DFT results

MgMn intermetallic (space group Pm-3m) by DFT-LDA (remark: not the ground state) => magnetic moment 1.55 μB/atom
Ir4CoCu4Al7 (space group Cmm2), -2.25% biaxial strain in the (100) plane by DFT-LDA => density of states within about 0.4 eV of the Fermi level 0.443 states/eV per atom, spin polarisation near the Fermi level -34.80 %, largest spin moment on one atom 1.301 μB, energy relative to the unstrained cell 15.47 meV/atom, mean in-plane stress, positive in tension -8.661 GPa
Cd2SSe (space group P-6m2) by HSE06 hybrid DFT => calculated band gap 0.67 eV
GdBi2O4Br (space group P4/mmm) by DFT (PBE) => volume 18.2 Å³/atom [experimental value: volume 17.40 Å³/atom (diffraction)]
ZrTiO4 (space group Cmmm), +1% biaxial strain in the (001) plane by PET-OMAD-S+D3(BJ) (machine-learned potential) => volume 11.5 Å³/atom
Al3As2Sb (space group P3m1), ε_[0001] = +1.5%, uniaxial by PET-MAD-S 1.6 (machine-learned potential) (remark: without LO-TO splitting) => highest zone-center phonon 361 cm-1
WMoTe4, sheet by DFT (PBEsol) => electron affinity 3.67 eV
SnVN2F2 (space group Pm) by PET-OMat-S (machine-learned potential) => lowest optical phonon at the zone centre (negative if imaginary) 112.8 cm⁻¹
magnesium copper oxide Mg7CuO8 (space group P2/m) by DFT (PBE) => density 3.901 g/cm³, mean distance to the nearest neighbour 2.082 Å, lattice constant a 5.178 Å, lattice constant b 3.026 Å, lattice constant c 10.02 Å, β of the conventional cell 101.1 °
thallium indium sulfide TlInS3 (space group R3m), +2% biaxial strain parallel to (0001) by PBE+D3(BJ) => volume 22.8 Å³/atom
gallium aluminum nitride Ga2AlN3 (space group P63mc) by r2SCAN meta-GGA => formation energy -1.01 eV/atom
Cs4TlVP4 (space group I222) by r2SCAN meta-GGA (remark: doubtful: it includes the strain energy of another functional's geometry) => formation energy -0.45 eV/atom
Mo2S3Te (space group P3m1), ε_[11-20] = +1%, uniaxial by HSE06 hybrid DFT => calculated smallest direct gap 1.094 eV
GeSiO4 (space group F-43m) by DFT (PBE) (remark: without LO-TO splitting) => highest zone-center phonon 1122 cm-1
CaMnP2O7 (space group P-1) by PBE+U => volume 12.4 Å³/atom [experimental value: volume 11.81 Å³/atom (diffraction)]
Nb2WMo3 intermetallic (space group Cmm2) by DFT-LDA => density of states within about 0.2 eV of the Fermi level 0.548 states/eV per atom
SiSn (space group I-4m2), external pressure of 4 GPa by r2SCAN meta-GGA => volume 20.5 Å³/atom
CdZn3STe3 (space group Pmm2) by Stillinger-Weber (force field) => lowest optical phonon at the zone centre (negative if imaginary) 59.70 cm⁻¹
lithium cobalt manganese oxide LiCoMnO4 (space group Imma) by PBE+U => volume 9.6 Å³/atom
copper gallium germanide Cu6GaGe (space group Pmm2), same cell size and shape as Cu6GaSn by LDA (VWN) => calculated band gap 0.00 eV
LaYSc2O6 (space group R32) by r2SCAN meta-GGA => calculated band gap 4.55 eV
silicon carbide (space group P63/mmc) by DFT (PBE) (remark: doubtful: it includes the strain energy of another functional's geometry) => energy relative to the P3m1 structure 787.2 meV/atom
α-zirconium (space group P63/mmc), -3.6% biaxial strain parallel to (0001) by ADP (force field) => volume 22.4 Å³/atom [experimental value: unstrained Zr (P63/mmc): volume 23.28 Å³/atom (diffraction)]
bismuth sulfide, nanosheet, same cell size and shape as Bi2Se3 by r2SCAN meta-GGA (remark: doubtful) => hole mass (harmonic mean over directions) 0.769 m_e
indium gallium aluminum nitride InGa3Al2N6 (space group P3m1), +2.25% biaxial strain parallel to (0001) by DFT (PBE) => electron effective mass 0.17 m_e
Mo2S3Se (space group P3m1) by HSE06@PBE => calculated smallest direct gap 1.870 eV
MgSn2TeO6 (space group Fm-3m) by DFT (PBEsol) => lowest optical phonon at the zone centre (negative if imaginary) -149.8 cm⁻¹, mean electronic relative permittivity 6.521, long-wavelength refractive index (mean over directions) 2.554, birefringence (extraordinary less ordinary index) 0.000
titanium aluminum nitride Ti2AlN (space group P63/mmc) by PET-OMat-S (machine-learned potential) => formation energy -1.20 eV/atom
GeSiS4 (space group I-4) by PET-OMat-S (machine-learned potential) => volume 24.5 Å³/atom
InGaAl2P4 (space group P-4m2) by DFT (PBE) => lowest optical phonon at the zone centre (negative if imaginary) 70.92 cm⁻¹
Fe2PdNi intermetallic (space group P4/mmm), -1.5% biaxial strain parallel to (001) by vdW-DF-C09 => density of states within about 0.2 eV of the Fermi level 0.607 states/eV per atom, spin polarisation near the Fermi level -43.67 %, largest spin moment on one atom 2.749 μB
Sn2GeSiO8 (space group Cmmm), (010)-plane biaxial strain: -1.5%, cell clamped out of plane by DFT (PBEsol) => mean distance to the nearest neighbour 1.840 Å, shortest distance from O to its first shell of neighbours 1.757 Å, longest distance from O to its first shell of neighbours 2.075 Å